Computed values

MS-B86bl predicts that tetragonal Ni7GaAs2 [I4/mmm, no. 139] has a volume of 12.3 Å³/atom.
MACE-MPA-0 (machine-learned potential) predicts that tetragonal YbMnIn5 [P4/mmm, no. 123] has an elastic constant C44 of 28.29 GPa, a Poisson's ratio (Hill average) of 0.270, a longitudinal speed of sound in a polycrystal of 3.156 km/s, a transverse speed of sound in a polycrystal of 1.772 km/s and an elastic Debye temperature of 202.8 K.
HSE gives orthorhombic BaGeBi2 [Cmcm, no. 63] (remark: doubtful) a density of states within about 0.2 eV of the Fermi level of 0.285 states/eV per atom.
PET-OMat-S (machine-learned potential) gives hexagonal RhCo6Al [P-6m2, no. 187] (remark: without LO-TO splitting) a top optical phonon of 331 cm-1.
WC gives monoclinic Hf2ZrTiN4 [C2/m, no. 12] a computed band gap of 0.00 eV.
GGA-PBEsol gives monoclinic MgK2SiTeSe3 [Cm, no. 8] a computed smallest direct gap of 2.189 eV.
HSE predicts that monoclinic Cs2CaZn2S4 [C2/m, no. 12] (uniaxially strained by +1% along [010]) has a computed smallest direct gap of 3.597 eV, a hole mass (harmonic mean over directions) of 0.863 m_e, an energy relative to the unstrained cell of 0.493 meV/atom and a uniaxial stress, positive in tension of 0.580 GPa.
HSE06+D3 gives triclinic C11H12FAtN4O3 [P1, no. 1] a computed band gap of 3.89 eV.
GAM gives monoclinic NiN4H6O4 [C2/m, no. 12] (under an applied pressure of 2 GPa) (remark: doubtful) a mean electron mass of 1.83 m_e.
GGA-PBEsol gives tetragonal Sc3Co2Zn [P4/mmm, no. 123] a volume of 15.7 Å³/atom.
rVV10 gives orthorhombic CS2 (carbon bisulfide) [Cmce, no. 64] (under an applied pressure of 2 GPa) (remark: without LO-TO splitting) a top optical phonon of 1514 cm-1. Experimentally, CS2 (Cmce) at ambient pressure has a highest zone-centre phonon of 1530 cm⁻¹ (ATR infrared).
HSE gives tetragonal Fe4MnPdPt4Ni2 [P4mm, no. 99] a density of states within about 0.4 eV of the Fermi level of 0.358 states/eV per atom, a spin polarisation near the Fermi level of -39.34 % and a largest spin moment on one atom of 4.237 μB.
PBEsol+DMFT predicts that tetragonal TiMn2Fe5 [I4/mmm, no. 139] ((001) plane strained biaxially by +1.5%) has a largest lasting moment of a d shell in the paramagnet of 3.065 μB and a largest instantaneous moment of a d shell of 3.375 μB.
r²SCAN+D3(BJ) gives monoclinic Hf2STe3 [C2/m, no. 12] ((100) plane strained biaxially by +3%) a lattice constant a of 17.51 Å, a lattice constant b of 3.998 Å, a lattice constant c of 13.78 Å, a density of 6.804 g/cm³, a mean distance to the nearest neighbour of 2.712 Å and a shortest distance from Hf to its first shell of neighbours of 2.537 Å.
HLE17 gives trigonal Mg5ZnSe3Te3 [P3m1, no. 156] ((11-20) plane strained biaxially by +0.75%) a mean electron mass of 0.23 m_e.
HSE gives cubic InTe (indium(II) telluride) [Fm-3m, no. 225] ([111] axis strained by +2.4%, remaining dimensions unchanged) a density of states within about 0.2 eV of the Fermi level of 0.452 states/eV per atom and a mean Fermi velocity of 10.15 10⁵ m/s.